Q: What does LDA give for Fe2Al3Si (Fd-3m) (remark: doubtful: it includes the strain energy of another functional's geometry)?
A: The ΔE$_f$ is -0.43 eV per atom.

Task: estimate the r²SCAN+D3(BJ) result for monoclinic vanadium ditelluride.
Answer: density of states N(E) averaged over approximately E$_F$ ± 0.4 eV 0.602 states/eV per atom

Task: estimate the PBEsol result for the (110) surface plane of cubic indium phosphide (F$\bar{4}$3m, cubic) (14.5 Å thin film).
Answer: surface energy per unit area 0.70 J m-2
Experiment gives it a surface energy of 0.86 J/m² ((110) face, fracture surface energy).

Task: estimate the LDA result for the (110) surface plane of ZnBeS$_2$ (I$\bar{4}$2d, tetragonal) (3.6 Å thin film).
Answer: calculated E$_g$ 3.81 eV

Task: estimate the PBEsol result for neutral interstitial Y (Y$_\text{i}$) in ZrY$_3$O (Pm$\bar{3}$m, cubic) (40-atom supercell, elemental reference states).
Answer: formation enthalpy 3.83 eV

Q: What does r²SCAN+D3(BJ) give for the (100) surface plane of TaZrScO$_6$ (P4$_2$nm, tetragonal) (4.8 Å thin film)?
A: The calculated minimum direct band gap is 4.501 eV.

Q: What does rSCAN give for Zr incorporated on the Hg sublattice (Zr$_\text{Hg}$) in beta-mercury sulfide (doped with 25% zirconium)?
A: The calculated maximum bandgap in the neighbourhood of the Fermi energy is 1.009 eV and the calculated energy of the lowest unoccupied state relative to the highest occupied state is 0.000 eV.
Experimentally, HgS (F-43m) has an optical gap of 0.54 eV (film, absorption edge from transmission and reflection).

Q: What does LDA give for neutral In on the P site (In$_\text{P}$) (site 1 of 7) in ordered In$_{0.875}$Ga$_{0.125}$P$_{0.875}$Sb$_{0.125}$ (Cm, monoclinic) (32-atom supercell)?
A: The calculated energy of the lowest unoccupied state relative to the highest occupied state is 0.000 eV.

Task: estimate the PET-OMat-S (machine-learned potential) result for WCr$_3$Mn$_2$B$_8$ (C2, monoclinic).
Answer: ΔE$_f$ -0.37 eV per atom

Task: estimate the r²SCAN+rVV10 result for lead dioxide (PbO$_2$) (C2/m, monoclinic).
Answer: ΔE$_f$ -0.98 eV per atom
Experiment gives PbO2 (tetragonal, P42/mnm) a formation enthalpy of -277 kJ/mol.

Q: What does DD-r²SCANH give for H incorporated on the O sublattice (H$_\text{O}$) in ferroelectric lithium niobate (1 of 24 replaced)?
A: The calculated energy of the lowest unoccupied state relative to the highest occupied state is 0.000 eV.

Task: estimate the r2SCAN result for Pt incorporated on the Pd sublattice (Pt$_\text{Pd}$) (12-fold site) in SnPd$_7$P$_2$ (Fmmm, orthorhombic) (1 of 21 replaced).
Answer: unit-cell parameter a 5.610 Å, unit-cell edge length b 5.663 Å, lattice constant c 19.57 Å, average distance from the impurity site to the 12 nearest atoms 2.861 Å and relative change in mean atomic volume 0.108 %

Q: What does r2SCAN give for Cu5AgSn2Sb2 (Pm)?
A: The ΔE$_f$ is 0.14 eV per atom.

Task: estimate the HISS result for ZrY$_2$As$_3$ (I4/mmm, tetragonal).
Answer: calculated E$_g$ 0.00 eV

Q: What does r2SCAN give for the (100) surface plane of ordered GaP$_{0.2}$As$_{0.8}$ (Imm2, orthorhombic) (7.9 Å thin film)?
A: The surface energy per unit area is 0.75 J m-2.

Task: estimate the TM result for the (11$\bar{2}$0) surface plane of CuYSi (P$\bar{6}$m2, hexagonal) (4.1 Å thin film).
Answer: work function φ 3.69 eV

Q: What does HISS give for a (100) film of In8Se (about 11 Å thick, with Fe for the outermost In)?
A: The calculated E$_g$ is 0.00 eV.

Task: estimate the r2SCAN result for LaH$_2$F (P6$_3$mc, hexagonal).
Answer: ΔH$_{mix}$ relative to LaF$_3$ (P63/mmc) and LaH$_3$ (P63/mmc) 30.73 meV per atom

Q: What does HSE06 give for the (100) surface of Mg3Ag3Zn2 (Immm) (6.7 Å film) (remark: doubtful: it includes the strain energy of another functional's geometry)?
A: The surface energy per unit area is 0.97 J m-2.

Task: estimate the r²SCAN+D3(BJ) result for Bi incorporated on the Te sublattice (Bi$_\text{Te}$) in 1T-niobium ditelluride (doped with 12.5% bismuth).
Answer: density of states N(E) averaged over approximately E$_F$ ± 0.4 eV 0.616 states/eV per atom

Task: estimate the HSE06 result for Au$_2$CsF$_7$ (C2/c, monoclinic).
Answer: calculated E$_g$ 4.21 eV

Q: What does PET-MAD-S 1.6 (machine-learned potential) give for In$_2$Ag$_2$Au$_3$ (C2/m, monoclinic)?
A: The ΔE$_f$ is -0.10 eV per atom.

Q: What does HSE06+D3(BJ) give for a neutral O interstitial in Hf3Zr2S6Se4 (P3m1) (45-atom cell, from the pure elements) (remark: doubtful: it includes the strain energy of another functional's geometry)?
A: The formation enthalpy is -1.73 eV.

Task: estimate the r2SCAN result for the (010) surface plane of Pb$_2$RuKO$_6$ (P2$_1$/c, monoclinic) (6.3 Å thin film) (remark: doubtful).
Answer: surface energy per unit area 0.36 J m-2